Simulation summary

DD-PBE0 run on rhombohedral Hg3Zn4Se7 [R3] finished: theoretical minimum vertical band gap = 0.898 eV
DFT-PBEsol run on Ba2CdB2O6 [C2/m] finished: lowest q = 0 optical phonon frequency ν_opt (minus sign if imaginary) = 86.55 cm^-1, mean electronic dielectric constant ε∞ = 3.667, orientationally averaged refractive index in the long-wavelength limit = 1.915
DFT-r2SCAN run on tetragonal SiS2 [I-42d] finished: ΔHf = -0.76 eV per atom; vs observed: SiS2 (Ibam): formation enthalpy = -250 kJ/mol, or -0.88 eV/atom (298 K, thermochemical tables)
DFT-HSE06 run on orthorhombic CoBiTe [Pmn21] (remark: without LO-TO splitting) finished: highest optical phonon frequency at Γ = 260 cm^-1
DFT-PBEsol run on tetragonal CdNi2AuN [P4/mmm] finished: bulk modulus B0 = 163 GPa
r²SCAN+D4 run on orthorhombic CdSiPBi [I212121] finished: V/N = 26.4 Å^3/atom
DFT-PBEsol run on rhombohedral GaRhF6 [R-3] finished: V/N = 11.7 Å^3/atom
GAM run on triclinic Mn2As3P5 [P1] finished: V/N = 15.3 Å^3/atom
DFT-PBEsol run on Li3LuAs2 [P-3m1] finished: theoretical bandgap = 0.00 eV
EAM (force field) run on TaAl3 [Pm-3m] finished: V/N = 16.5 Å^3/atom; vs observed: TaAl3 (I4/mmm): volume = 15.75 Å³/atom (293 K, diffraction)
DFT-HSE06 run on Y3Au2Ga [P4/mmm] finished: V/N = 23.2 Å^3/atom
DFT-r2SCAN run on orthorhombic Sr3PbO4 [Amm2], +4.5% biaxial strain in the (100) plane, other dimensions held finished: theoretical bandgap = 2.54 eV
PET-OMat-S+D3(BJ) (machine-learned potential) run on CuPt-ordered InAlP2 [R3m], -3% biaxial strain in the (0001) plane, other dimensions held (remark: without LO-TO splitting) finished: highest optical phonon frequency at Γ = 451 cm^-1
DFT-HSE06 run on roquesite (CuInS2), -1% biaxial strain in the (100) plane finished: theoretical minimum vertical band gap = 1.296 eV, strain energy = 1.007 meV/atom, mean biaxial stress (tension positive) = -0.753 GPa; vs observed: unstrained CuInS2 (tetragonal, I-42d): band gap = 1.5 eV (direct)
PET-OMat-S (machine-learned potential) run on CaPdRuGe2 [I-4m2] finished: V/N = 18.6 Å^3/atom
DFT-HSE06 run on tetragonal NaAlSiSe4 [I-4] finished: density = 3.520 g/cm^3, average distance from each atom to its closest neighbor = 2.389 Å, lattice parameter a = 6.395 Å, cell length c = 9.089 Å, average distance from the Na site to its 4 nearest neighbors = 2.924 Å